DFT results

PbSnSTe (Pmm2), +3% biaxial strain in the (001) plane, other dimensions held / DFT (PBE) / energy relative to the unstrained cell 15.13 meV/atom / mean in-plane stress, positive in tension 2.381 GPa
TiMoTe4 (P-6m2) / DFT (PBE) (remark: doubtful: it includes the strain energy of another functional's geometry) / energy of formation -0.40 eV/atom
KNbO3 (P4mm), +2% uniaxial strain along [100] / PET-OMat-S (machine-learned potential) / energy relative to the unstrained cell 4.104 meV/atom / uniaxial stress, positive in tension 4.983 GPa
Hg2STe (P-4m2) / SCAN (remark: doubtful: it includes the strain energy of another functional's geometry) / energy of formation -0.13 eV/atom
CdPbSe₂ (P3m1, trigonal), at the lattice parameters of PbCdS₂ / HSE06@PBE / calculated smallest direct gap 1.729 eV
In3GaP4 (Pmmm), at 4.5 GPa / DFT (PBEsol) (remark: doubtful) / density of states within about 0.2 eV of the Fermi level 0.374 states/eV per atom
GeS (R3m) / MACE-MPA-0 (machine-learned potential) / elastic constant C44 30.75 GPa / Poisson's ratio (Hill average) 0.306 / longitudinal speed of sound in a polycrystal 4.191 km/s / transverse speed of sound in a polycrystal 2.215 km/s / elastic Debye temperature 267.1 K
tetragonal TiPbO₃ (P4mm, tetragonal), biaxial ε_∥ = -2.4%, (001) plane / DFT (PBEsol) / strain normal to the (001) plane 8.543 %
Ga₃Ta (I4/mmm, tetragonal) / AM05 / density of states within about 0.2 eV of the Fermi level 0.217 states/eV per atom
NaLiCr2F8 (Immm), +2.4% biaxial strain in the (100) plane / HSE06 hybrid DFT / net moment 0.50 μB/atom
Pt / DFT (PBE) / bulk modulus 250 GPa; vs experiment: bulk modulus = 278 GPa (compressibility)
Li₂GeWSe₆ (R3, rhombohedral) / rev-vdW-DF2 (remark: doubtful: it includes the strain energy of another functional's geometry) / energy of formation -0.43 eV/atom
AsP₂ (P2₁/m, monoclinic) / PBE+D3(BJ) / density of states within about 0.4 eV of the Fermi level 0.328 states/eV per atom
Ga₂Ca₂O₅ (Ima2, orthorhombic) / DFT (PBE) / energy of formation -2.36 eV/atom
α-PbO2-type SnO₂ / DFT (PBEsol) (remark: doubtful) / mean electronic relative permittivity 4.814 / long-wavelength refractive index (mean over directions) 2.194; vs experiment: SnO2 (rutile, P42/mnm): electronic permittivity = 4; SnO2 (tetragonal, P42/mnm): refractive index = 1.997 (293 K)
matlockite (PbFCl) / r2SCAN meta-GGA / volume 20.4 Å³/atom; vs experiment: volume = 20.31 Å³/atom (diffraction)
SbSi₂TaO₈ (I4̄m2, tetragonal) / MACE-MPA-0 (machine-learned potential) / elastic constant C44 60.52 GPa / Poisson's ratio (Hill average) 0.348 / longitudinal speed of sound in a polycrystal 6.998 km/s / transverse speed of sound in a polycrystal 3.379 km/s / elastic Debye temperature 499.0 K
CrSBr (Pmmn, orthorhombic) / rev-vdW-DF2 / lattice constant a 3.522 Å / lattice constant b 4.708 Å / lattice constant c 7.978 Å / density 4.116 g/cm³ / mean distance to the nearest neighbour 2.422 Å / shortest distance from Cr to its first shell of neighbours 2.380 Å; vs experiment: a = 3.511, b = 4.746, c = 7.916 Å (orthorhombic layered, 10 K, quoted from earlier measurement, on the paper's own axes), density = 4.099 g/cm³ (single crystal, 294 K, X-ray density, single-crystal X-ray diffraction)
CsNaO8I2 (R-3m) / DFT (PBEsol) / volume 18.4 Å³/atom
ordered GaAs₀.₇₅P₀.₂₅ (Cm, monoclinic) / GFN1-xTB (tight binding) / volume 23.6 Å³/atom
CrAsS₄, 2D sheet, biaxially strained in plane by +0.75% / SCAN (remark: not the ground state) / ionization energy 6.42 eV
RbF (Fm3̄m, cubic), ε_[110] = -1%, uniaxial / DFT-LDA / static permittivity 6.0; vs experiment: unstrained RbF (Fm-3m): static permittivity = 6.48 (293 K)
WNbGeSi₃ (Amm2, orthorhombic), biaxial ε_∥ = +2.4%, (100) plane / DFT (PBEsol) / lattice constant a 4.577 Å / lattice constant b 4.714 Å / lattice constant c 8.268 Å / density 8.073 g/cm³ / mean distance to the nearest neighbour 2.658 Å / shortest distance from Nb to its first shell of neighbours 2.652 Å
ordered Ta₀.₂₅Nb₀.₇₅N (Pmm2, orthorhombic), biaxial ε_∥ = -3%, (001) plane / DFT (PBE) / longest distance from Nb to its first shell of neighbours 2.209 Å / strain normal to the (001) plane 1.994 %